Calculated properties

According to DFT (PBEsol), face-centered cubic zirconium has a volume of 22.2 Å³/atom. In experiments on Zr (Im-3m), the volume is 23.72 Å³/atom (diffraction).
At the DFT-LDA level, MnSe (manganese selenide) [#216] (↑↓↑↓ spin stacking of (001) planes) (remark: doubtful) shows a volume of 21.5 Å³/atom. When MnSe (F-43m) is measured, the volume is 24.64 Å³/atom (diffraction).
According to PBE+D3(BJ), w-BN [P63mc] (+2% uniaxial strain along [0001]) has a volume of 6.0 Å³/atom. In experiments on unstrained BN (F-43m), the volume is 5.91 Å³/atom (diffraction).
At the PET-OMAD-S (machine-learned potential) level, chalcopyrite CdSnAs2 [I-42d] shows a volume of 28.0 Å³/atom.
At the Tersoff (force field) level, SiO<sub>2</sub> (silica) [#15] (+0.8% isotropic strain within the (010) plane) shows a volume of 16.2 Å³/atom. Measurements on unstrained SiO2 (C2/c) find a volume of 17.22 Å³/atom (diffraction).
According to DFT (PBEsol), FeSeS [#31] (+1.2% isotropic strain within the (100) plane) has a volume of 14.8 Å³/atom.
According to PET-OMat-S (machine-learned potential), Ti5Sn3 [P63/mcm] has a volume of 19.2 Å³/atom. As measured, it has a volume of 19.13 Å³/atom (diffraction).
At the DFT (PBEsol) level, GeSiO<sub>4</sub> [#65] (+2% isotropic strain within the (001) plane) shows a volume of 8.9 Å³/atom.